We ran PBE on InBN2 in R3m (under 8 GPa pressure) and found that its mean atomic volume is 10 A^3/atom.
When alpha-ThSi2-type CaSi2 is calculated with CHGNet 0.3.0 (machine-learned potential), the mean atomic volume is 21 A^3/atom. In experiments on CaSi2 (P-3m1), the volume is 22.25 Å³/atom (diffraction).
When AlB2N3 in Cm (-1.2% biaxial strain in the (001) plane) is calculated with LDA, the mean atomic volume is 9 A^3/atom.
We ran optB86b-vdW on PbO in Pmn2_1 and found that its mean atomic volume is 19 A^3/atom. Measurements on PbO (P4/nmm) find a volume of 19.65 Å³/atom (30 K, diffraction).
We ran r2SCAN on GaP and found that its mean atomic volume is 21 A^3/atom. Measurements on GaP (F-43m) find a volume of 20.24 Å³/atom (diffraction).
When SrCaRu2O6 in I-42m ((001)-plane biaxial strain: +1.2%) is calculated with MACE-MPA-0 (machine-learned potential), the mean atomic volume is 12 A^3/atom.
We ran PET-OMAD-S (machine-learned potential) on Cd6Se5Te in R3 and found that its mean atomic volume is 29 A^3/atom.
We ran PBE on Sn3HfTi2O9 in P4mm and found that its mean atomic volume is 14 A^3/atom.
We ran LDA on CePtIn in P-62m and found that its mean atomic volume is 21 A^3/atom.
We ran PET-OMat-S (machine-learned potential) on HfO2 in P42/nmc (+2% uniaxial strain along [001]) and found that its mean atomic volume is 11 A^3/atom. Experiment gives unstrained HfO2 (P21/c) a volume of 11.53 Å³/atom (diffraction).
When InGa2N2Sb in I-4m2 is calculated with PBEsol, the mean atomic volume is 18 A^3/atom.
When Sc2BiAlO6 in P-6m2 is calculated with r2SCAN, the mean atomic volume is 13 A^3/atom.
We ran rev-vdW-DF2 on VMoSe2Te2 in P-6m2 and found that its mean atomic volume is 23 A^3/atom.
We ran PBEsol on PtCuAl in F-43m and found that its mean atomic volume is 15 A^3/atom.
We ran PBEsol on Na6LiAgS4 in C2/m ((010)-plane biaxial strain: +2%) and found that its mean atomic volume is 23 A^3/atom.
When PdCu5 in C2/m ((010)-plane biaxial strain: +0.8%) is calculated with PBE, the mean atomic volume is 13 A^3/atom.
We ran GFN1-xTB (tight binding) on In5P3As2 in Cm (-2.4% uniaxial strain along [010]) and found that its mean atomic volume is 27 A^3/atom.
When Pd3Ni3GeSi2 in P-6 is calculated with MACE-MPA-0 (machine-learned potential), the mean atomic volume is 13 A^3/atom.
We ran PET-OMat-S (machine-learned potential) on Co2Ni in Cm ([001] axis strained uniaxially by +2%) and found that its mean atomic volume is 11 A^3/atom.
We ran PBE on LiFeC2O6 in R32 ([0001] axis strained uniaxially by +0.75%) and found that its mean atomic volume is 10 A^3/atom.
We ran PBEsol on GaBP2 in R3m ([0001] axis strained uniaxially by -0.5%) and found that its mean atomic volume is 16 A^3/atom.
We ran PBE+D3(BJ) on TaWSe4 in C2/m (+3% uniaxial strain along [001]) and found that its mean atomic volume is 21 A^3/atom.
We ran rigid-ion Morse (force field) on ordered Ge0.5Si0.5O2 in R-3m and found that its mean atomic volume is 19 A^3/atom.
We ran PET-OMAD-S (machine-learned potential) on YScAuGa in P-42m and found that its mean atomic volume is 20 A^3/atom.
We ran PET-OMAD-S (machine-learned potential) on LaYAl2O6 in R32 and found that its mean atomic volume is 11 A^3/atom.
We ran PET-OMat-S (machine-learned potential) on NaNiO2 in P2_1/c ((001)-plane biaxial strain: +1%) and found that its mean atomic volume is 10 A^3/atom. Experiment gives unstrained NaNiO2 (C2/m) a volume of 9.98 Å³/atom (diffraction).
When Hf2ZrTiO8 in Pm ((001)-plane biaxial strain: +1.5%) is calculated with MACE-MPA-0 (machine-learned potential), the mean atomic volume is 12 A^3/atom.
When TlY2CuS4 in Cmcm is calculated with r2SCAN+rVV10, the mean atomic volume is 23 A^3/atom.
When ordered Zr0.5Ti0.5Si2 in F222 ((010)-plane biaxial strain: +1.6%) is calculated with PBE, the mean atomic volume is 16 A^3/atom.
When TiSi7C8 in P3m1 (-1.5% biaxial strain in the (0001) plane) is calculated with LDA, the mean atomic volume is 10 A^3/atom.
We ran r2SCAN on zinc-blende Si0.5Ge0.5 and found that its mean atomic volume is 21 A^3/atom.
We ran LDA on ordered InP0.5Sb0.5 in Cm ((001)-plane biaxial strain: -0.5%) and found that its mean atomic volume is 23 A^3/atom.